DFT results

baddeleyite-type TiO₂ [P2₁/c] | PBE | volume: 10.0 Å^3/atom; vs experimental value: volume = 8.68 Å³/atom (diffraction)
NiPt₂Co [Pmmm] | SevenNet-0 (machine-learned potential) | volume: 13.5 Å^3/atom
bcc Cr | MEAM (force field) | volume: 12.0 Å^3/atom; vs experimental value: volume = 11.99 Å³/atom (diffraction)
CdSbS2Br [C2/m] | PBEsol | volume: 23.9 Å^3/atom; vs experimental value: volume = 24.56 Å³/atom (293 K, diffraction)
Cs4TeSe5 [Cm] | PBE | volume: 41.2 Å^3/atom
NbSb2O3 [P4/mmm] | PBEsol | volume: 15.1 Å^3/atom
Sn5Si3 [P-43m] | r2SCAN | volume: 29.1 Å^3/atom
Zn₂CdMgO₄ [Amm2] | r2SCAN+rVV10 | volume: 13.3 Å^3/atom
Zn₂Cu₅ [C2/m] | PET-OMat-S (machine-learned potential) | volume: 12.5 Å^3/atom
HfTi3O8 [Immm] | PBE | volume: 11.2 Å^3/atom
Ga₅Mo₂ [P4/mbm] | PET-MAD-S 1.6 (machine-learned potential) | volume: 15.6 Å^3/atom
Al₄CoNi [I422] | EAM (force field) (remark: doubtful: it relaxed to a cell whose proportions differ from the given one's by over 8%) | volume: 15.6 Å^3/atom
B₄Sb₃As [P4̄3m] | PBEsol | volume: 16.7 Å^3/atom
Ru₂TaTi [P4/mmm] | PBEsol | volume: 14.8 Å^3/atom
VSe₂ [P3̄m1] | r2SCAN+D3(BJ) | volume: 19.7 Å^3/atom
Al₄MgCdO₈ [F4̄3m] | SevenNet-0 (machine-learned potential) | volume: 10.3 Å^3/atom
Al₃Ga₂PSb₄ [R3m] | PBEsol | volume: 27.1 Å^3/atom
AlScYLaO₆ [R3] | SevenNet-l3i5 (machine-learned potential) | volume: 12.1 Å^3/atom
GaPtY [P6̄2m] | PBEsol | volume: 19.1 Å^3/atom
NiPtSi₂ [Pmc2₁] | MACE-MPA-0 (machine-learned potential) | volume: 13.7 Å^3/atom
SnSi2O6 [C2] | rigid-ion Morse (force field) | volume: 14.8 Å^3/atom
TaHfN₂ [P6̄] | PBE | volume: 12.1 Å^3/atom
InGaBAl3N6 [Cm] | PBE | volume: 10.8 Å^3/atom
SnGe [F-43m] | PBE | volume: 30.6 Å^3/atom